First-principles data

ordered ZnS0.5Se0.5 (space group R3m), antimony atom occupying a zinc lattice site (Sb_Zn) (next to 3 S and 1 Se), 1 in 14; GGA-PBEsol; total magnetic moment per cell 0.999 Bohr magnetons; largest local magnetic moment (spin contribution) 0.265 Bohr magnetons
(10-11)-oriented Al surface (space group R-3m), 17.5 Å film; r²SCAN+D4 (remark: doubtful: it includes the strain energy of another functional's geometry); γ_surf 0.84 J/m² [lab value: Al (Fm-3m): mean surface energy = 0.98 J/m² (solid-vapor surface)]
Ga2TeSe (space group P3m1), sheet, 2 layers; PBE+D3(BJ); calculated band gap E_g 0.94 eV [lab value: GaTe0.5Se0.5 (alloy, monoclinic, C2/m): band gap = 1.8 eV (nanostructure, photoluminescence)]
TaNbW2Se8 (space group Pmm2); rev-vdW-DF2; formation energy from the elements -0.69 eV atom⁻¹
InP2Tl (space group Cm), cadmium atom occupying an indium lattice site (Cd_In), under -2% of biaxial strain in the (11-20) plane ({110} on the underlying cubic axes), 1 in 9; WC; calculated HOMO-LUMO energy gap ΔE_HL 0.000 eV
F4Sn (space group I4/mmm), nanosheet, 4 layers; PBE+D3(BJ); cleaving energy 0.31 J/m²
MgO4Sr (space group P21/c); SevenNet-0 (machine-learned potential); formation energy from the elements -1.72 eV atom⁻¹
MgCuSn (space group F-43m); GGA-PBE; formation energy from the elements -0.18 eV atom⁻¹
O5Ta2 (space group Pbam), chlorine atom occupying an oxygen lattice site (Cl_O) (site 1 of 3), 1 in 20; MACE-MPA-0 (machine-learned potential) (remark: doubtful: it relaxed to a cell whose proportions differ from the given one's by over 8%); substitution energy 2.09 eV
ordered Ta0.5Nb0.5C (space group R-3m), neutral vacant niobium site (Va_Nb), 28-atom cell, from the pure elements; MACE-MPA-0 (machine-learned potential); E_form 4.02 eV
(0001)-oriented ilmenite-type O3SnZn surface (space group R-3), 9.5 Å film; PBE+D3(BJ); γ_surf 0.66 J/m²
(11-20)-oriented Ag surface (space group R-3m), 7.1 Å film; GGA-PBEsol; mean nearest-neighbor separation 2.784 angstrom; vertical distance between the film's topmost and bottommost nuclei 5.580 angstrom; minimum atomic pair distance r_min 2.778 angstrom
AlAs2In4Sb3 (space group R3m); PET-OMat-S+D3(BJ) (machine-learned potential); bulk elastic modulus 48 GPa
TiAl (space group P-6m2), (11-20) surface, 8.5 Å film; GGA-PBEsol; γ_surf 1.69 J/m²
(100)-oriented CrNi3 surface (space group I4/mmm), 3.5 Å film; revPBE (remark: not the ground state); density of electronic states g(E) within roughly 0.2 eV on either side of the Fermi level 1.376 states/eV per atom; spin polarization around the Fermi energy 51.57 %; largest local magnetic moment (spin contribution) 3.047 Bohr magnetons
GePb5Se6Sn2Te2 (space group Cm); r²SCAN+rVV10 (remark: doubtful: it includes the strain energy of another functional's geometry); enthalpy of mixing ΔH_mix from the Pm end members SnGe3TeSe3 and SnPb3TeSe3 13.78 meV atom⁻¹
α-MoCl3 (space group C2/m), sheet, 2 layers; LDA; ionization potential (IP) 5.35 eV
GeSiSn (space group P3m1), bismuth atom occupying a tin lattice site (Bi_Sn) (next to 4 Si), 1 in 8; r²SCAN; density of electronic states g(E) within roughly 0.4 eV on either side of the Fermi level 0.190 states/eV per atom
(11-20)-oriented ordered Sn0.25Si0.25Ge0.5 surface (space group R3m), 6.2 Å film, hydrogen-capped; PBE+D3(BJ); ionization potential (IP) 4.59 eV
Th2N2Se (space group I4/mmm), neutral Se vacancy, 25-atom cell, from the pure elements; r²SCAN+D3(BJ)-ATM (remark: doubtful: it includes the strain energy of another functional's geometry); E_form 4.93 eV
Cd2Hg3Mg5S8SeTe (space group Pm); PBE+D3(BJ); calculated band gap E_g 0.37 eV
ordered HfSe0.75S1.25 (space group Cm), nanosheet, 1 layer; LDA; electron affinity 5.47 eV
(010)-oriented AsOTa surface (space group P21/c), 5.6 Å film; GGA-PBEsol; electron affinity 4.61 eV
(11-20)-oriented ordered CdSe0.5Te0.5 surface (space group P3m1), 6.7 Å film; LDA; electron affinity 4.20 eV